DFT results

PET-MAD-S 1.6 (machine-learned potential) predicts that CuAsS2 (Pnma) has an atomic volume of 19.8 Å^3/atom. PET-OMat-S (machine-learned potential) gives TiW (P4/nmm) an atomic volume of 16.5 Å^3/atom. GAM gives NaCdP (P63/mmc) an atomic volume of 24.4 Å^3/atom. LDA predicts that yttrium niobate (Cmmm) has an atomic volume of 12.8 Å^3/atom. When YNbO4 (C2/c) is measured, the volume is 12.22 Å³/atom (diffraction).